Crystal	Space group	Case	Method	Remark	Result	measured
AuRuTa	No. 107	-	MACE-MPA-0 (machine-learned potential)	-	bulk modulus 200 GPa	-
MgAgInS3	Cm	-	DFT (LDA)	-	V/N 23.0 Å³/atom	-
BiRh4Mg5	No. 123	Fe_Rh center (14-fold site), 1 in 16	DFT-PBEsol	-	substitutional energy 1.21 eV	-
Sn2SiGeS4Se4	No. 2	-	MS1	doubtful: it includes the strain energy of another functional's geometry	excess enthalpy over a mechanical mixture of C2/m SnGeS2Se2 and C2/m SnSiS2Se2 -2.072 meV atom⁻¹	-
Al2GaIn7P6As4	No. 5	-	r²SCAN+D3(BJ)	doubtful: it includes the strain energy of another functional's geometry	E_f -0.41 eV atom⁻¹	-
RuTa2Si2	No. 12	Al_Si center, 1 in 12	hybrid DFT (HSE06)	doubtful: it includes the strain energy of another functional's geometry	substitutional energy 0.91 eV	-
Zr2Hf2S5Te3	No. 1	-	rVV10	doubtful: it relaxed to a cell whose proportions differ from the given one's by over 8%	DOS near EF (about ±0.4 eV) 0.239 states/eV per atom	-
AlFeO4	No. 109	(100) surface, 9.3 Å film	PET-OMat-S (machine-learned potential)	not the ground state	specific surface energy 0.48 J/m^2	-
ZnPdZrMg	No. 216	(110) surface, 18.3 Å film	DFT-PBEsol	-	specific surface energy 1.57 J/m^2	-
PbSn4S5	I4	(100) surface, 9.1 Å film	DFT (r2SCAN)	doubtful: the cells may differ in a second way, such as a distortion that only some of them made, so their differences needn't come from the stated change	calculated energy gap 1.42 eV	-
Au4PdY	No. 160	-	r²SCAN+rVV10	doubtful: it includes the strain energy of another functional's geometry	E_f -0.56 eV atom⁻¹	-
Ga2Sc6N	No. 225	-	r²SCAN+rVV10	-	V/N 18.6 Å³/atom	-
Sn2Ir	No. 225	Rh_Ir center, 1 in 8	optB88-vdW	-	DOS near EF (about ±0.4 eV) 0.449 states/eV per atom	-
Au3Ir2Hf3	No. 189	Hf_Ir (q = 0) center, 24-atom cell, from the pure elements	optB86b-vdW	doubtful: it includes the strain energy of another functional's geometry	defect formation energy 3.23 eV	-
W2VSi6	No. 21	-	DFT-PBEsol	-	V/N 13.0 Å³/atom	-
aluminium oxide	No. 14	(010) surface, 12.0 Å film	rVV10	-	ionisation energy 7.38 eV	-
VTa7C8	No. 2	-	DFT (r2SCAN)	-	DOS near EF (about ±0.4 eV) 0.339 states/eV per atom	-
Au6Cu5In	-	(001) film, about 13 Å thick ({110} on the underlying cubic axes), with Pt for the outermost Au	DFT-PBEsol	-	calculated energy gap 0.00 eV	-
MnLiF4	No. 14	(010) surface, 7.0 Å film	DFT-PBEsol	-	ionisation energy 6.85 eV	-
Mo2ZrHfSi2	No. 31	-	r²SCAN+SOC	-	calculated energy gap 0.00 eV	-
chalcopyrite-type zinc silicon diphosphide	-	Ru_Zn center, 6.25% Ru	DFT (r2SCAN)	-	lattice parameter a 5.385 Å; cell parameter along the c axis 10.42 Å; mean dopant–neighbour distance over the 4 closest atoms 2.298 Å; per-atom volume change ΔV/V0 -0.156 %	-
GaInB2As4	No. 1	(010) surface, 9.2 Å film	DFT (r2SCAN)	-	E_vac − E_CBM 4.46 eV	-
CrTaC2	P4/mmm	(110) surface, 8.6 Å film	r²SCAN+SOC	doubtful	WF 4.06 eV	-
Cu4MnSc5	No. 123	(110) surface, 6.7 Å film	hybrid DFT (HSE06)	-	WF 3.37 eV	-
ZnCd4Se2S3	No. 1	-	PET-OMat-S (machine-learned potential)	-	bulk modulus 52 GPa	-
SrAl12	I4/mmm	neutral Sr vacancy, 52-atom cell, Al-rich	PET-OMAD-S (machine-learned potential)	-	defect formation energy 2.05 eV	-
WNi6Cu5	Cmmm	-	EAM (force field)	doubtful: it relaxed to a cell whose proportions differ from the given one's by over 8%	Hill shear modulus 60.42 GPa; Hill Young's modulus EH 160.4 GPa; max. Γ phonon freq. (computed cell) 300.4 cm-1; Hill-averaged Poisson ratio 0.327; aggregate compressional wave velocity VP 4.792 km/s; S-wave velocity of the polycrystalline material 2.429 km/s	-
PtRuHfSi2	No. 119	(100) surface, 3.9 Å film	DFT (r2SCAN)	doubtful	DOS near EF (about ±0.2 eV) 0.360 states/eV per atom	-
Al2AgCo	No. 67	-	hybrid DFT (HSE06)	-	DOS near EF (about ±0.4 eV) 0.120 states/eV per atom; max. Γ phonon freq. (computed cell) 440.4 cm-1	-
Ga4In2P5As	No. 146	N_P center (next to 4 Ga), 1 in 10	hybrid DFT (HSE06)	-	calculated maximum bandgap in the neighbourhood of the Fermi energy 0.692 eV; calculated electronic gap between occupied and empty levels 0.692 eV	-
Hg2TeBr3	No. 14	Te_Hg (q = 0) center (4-fold site), 24-atom cell	HSE06+D3(BJ)	-	calculated maximum bandgap in the neighbourhood of the Fermi energy 1.845 eV; calculated electronic gap between occupied and empty levels 1.845 eV	undoped Hg2TeBr3 (P21/c): band gap = 2.03 eV (optical absorption edge)
PdRh4V5	No. 123	Ti_V center (site 1 of 3), 20% Ti	LAK	-	DOS near EF (about ±0.4 eV) 1.019 states/eV per atom	-